DFT results

| compound | space group | system | method | remark | result | experiment |
|---|---|---|---|---|---|---|
| calcium tin cadmium oxide CaSn2Cd3O6 | P4mm, no. 99 | - | r2SCAN+D3(BJ) | - | density 5.381 g/cm^3; average nearest-neighbor distance 2.208 Å; lattice constant a 4.111 Å; c 12.98 Å; mean Cd-site bond distance (CN = 4) 2.206 Å | - |
| C7H5P | Pc, no. 7 | - | HSE06+D3 | - | calculated bandgap energy 3.80 eV | - |
| Bi2PTe3 | Cm, no. 8 | - | r2SCAN+D3(BJ) | - | first-shell ⟨d⟩ at the Bi site 3.054 Å | - |
| Ni5AuIn2 intermetallic | I4/mmm, no. 139 | - | optB88-vdW | doubtful: it includes the strain energy of another functional's geometry | heat of formation 0.05 eV/atom | - |
| AlGaNAs | Pmm2 | Pmm2 order with 67% unlike pairs | PBEsol | - | volume 16.0 A^3/atom | - |
| lithium hydrogen fluoride (LiHF2) | R-3m, no. 166 | - | PBEsol | - | heat of formation -2.38 eV/atom | formation enthalpy -225.22 kcal/mol, or -2.4416 eV/atom (298 K) |
| TaNb10 intermetallic | C2/m, no. 12 | ε_biax = +1% in the (001) plane | PBEsol | - | calculated bandgap energy 0.00 eV | - |
| Re3Se4Te2 | P3m1, no. 156 | external pressure of 3 GPa | vdW-DF-cx | - | mean density of states in a window of roughly ±0.2 eV centred on E_F 0.925 states/eV per atom | - |
| ZrNi8 intermetallic | I4/mmm, no. 139 | FM ordering | r²SCAN | - | volume 11.6 A^3/atom | - |
| FePd8 intermetallic | I4/mmm, no. 139 | - | SevenNet-0 (machine-learned potential) | without LO-TO splitting | top zone-centre optical mode 176 cm^-1 | - |
| VFePd4 intermetallic | Cmmm, no. 65 | - | PBEsol | doubtful | mean density of states in a window of roughly ±0.4 eV centred on E_F 0.795 states/eV per atom; max. atomic spin moment m_s 2.755 μ_B | - |
| RuRh2In3 intermetallic | I4/mmm, no. 139 | I4/mmm chemical order, 67% hetero-pairs | PET-MAD-S 1.6 (machine-learned potential) | - | volume 16.5 A^3/atom | - |
| TiZr7 intermetallic | Immm, no. 71 | at the lattice parameters of ScZr7 | r²SCAN | - | average nearest-neighbor distance 2.958 Å; mean Ti-site bond distance (CN = 14) 3.312 Å | - |
| Mo2Cr3C2 | C2/m | -1.2% uniaxial strain along [100] | HSE06 | - | volume 10.2 A^3/atom | - |
| neptunium telluride Np2Te5 | P4_2/nmc, no. 137 | ε_[110] = +1.5%, uniaxial | PBEsol | doubtful: the k-mesh, or the interpolation on it, may be too coarse | max. atomic spin moment m_s 3.442 μ_B | - |
| Nb2PtCo3 | R-3m | +2% uniaxial strain along [1-100], other dimensions held | r²SCAN | - | mean density of states in a window of roughly ±0.2 eV centred on E_F 1.433 states/eV per atom; elastic strain energy 6.695 meV/atom; uniaxial normal stress (compression negative) 8.061 GPa | - |
| Fe3Ni2 intermetallic | I4/mmm, no. 139 | - | PET-OMat-S (machine-learned potential) | - | volume 11.4 A^3/atom | - |
| C2N4O4Te3 | C2/c, no. 15 | ε_[100] = +3%, uniaxial | HSE06+D3 | - | calculated bandgap energy 1.28 eV | - |
| C6H2Cl2O4 | P2_1/c, no. 14 | external pressure of 6 GPa | r2SCAN+D3(BJ) | - | volume 10.0 A^3/atom | C6H2Cl2O4 (P21/c) at ambient pressure: volume 12.31 Å³/atom (100 K, diffraction) |
| lead metastannate (PbSnO3) | I4/mcm, no. 140 | - | HSE06 | - | calculated lowest direct band-gap energy E_dir 3.672 eV | PbSnO3 (Fd-3m): band gap 2.8 eV (powder, UV-vis diffuse reflectance) |
| In2BN3 | P3m1 | - | r2SCAN0 | - | calculated bandgap energy 2.13 eV | - |
| scandium cobalt silicide Sc2Co3Si | P6_3/mmc, no. 194 | - | PBEsol | - | mean density of states in a window of roughly ±0.4 eV centred on E_F 0.948 states/eV per atom; VRH shear modulus G 86.96 GPa; VRH Young's modulus 223.1 GPa; elastic stiffness constant C11 316.4 GPa; elastic stiffness constant C12 90.40 GPa; elastic stiffness constant C13 107.8 GPa | - |
| In2AsSb2P5 | I-4m2, no. 119 | - | r²SCAN | - | heat of formation 0.16 eV/atom | - |
| Cu2SiSe3 | Cc | -2.4% biaxial strain in the (010) plane, other dimensions held | PBEsol | - | m_e* 0.08 m0 | - |
| indium telluride In2Te | P6_3/mmc, no. 194 | - | WC | - | mean density of states in a window of roughly ±0.2 eV centred on E_F 0.276 states/eV per atom | - |
| diiron phosphide (Fe2P) | I4/mcm, no. 140 | - | PBEsol | - | mean density of states in a window of roughly ±0.4 eV centred on E_F 0.723 states/eV per atom; spin polarization near the Fermi level -25.81 %; max. atomic spin moment m_s 1.454 μ_B | Fe2P (P-62m): ordered moment 1.7 μB (single crystal, for Fe, 77 K, polarized neutron diffraction at liquid-nitrogen temperature) |
| cobalt magnesium silicide Co2MgSi | Fm-3m, no. 225 | - | r²SCAN | - | elastic stiffness constant C44 123.3 GPa; ν (Hill average) 0.254; longitudinal sound speed in the polycrystalline material 7.280 km/s; v_t (polycrystal) 4.181 km/s; Debye temperature (elastic) 618.0 K | - |
| nickel tantalate (NiTa2O6) | Cmmm, no. 65 | - | r²SCAN | not the ground state | net magnetic moment μ 0.22 μB/atom | - |
| Zn4K2Cs2Sb3P | Cm, no. 8 | ε_[001] = +2.4%, uniaxial | HSE06 | - | lattice constant a 23.95 Å; unit-cell parameter b 4.433 Å; c 7.917 Å; density 4.198 g/cm^3; average nearest-neighbor distance 2.951 Å; shortest center-to-vertex distance in the Cs coordination polyhedron 3.861 Å | - |
| C10H8Br2Cl2P2Pt | P-1, no. 2 | - | HSE06+D3(BJ) | - | calculated bandgap energy 2.86 eV | - |
| Zr4C | Pm-3m | - | PBEsol | - | ν (Hill average) 0.305; longitudinal sound speed in the polycrystalline material 5.742 km/s; v_t (polycrystal) 3.042 km/s; Debye temperature (elastic) 378.2 K | - |
| NbW7 intermetallic | P4/mmm, no. 123 | external pressure of 8 GPa | PBEsol | - | mean density of states in a window of roughly ±0.2 eV centred on E_F 0.371 states/eV per atom | - |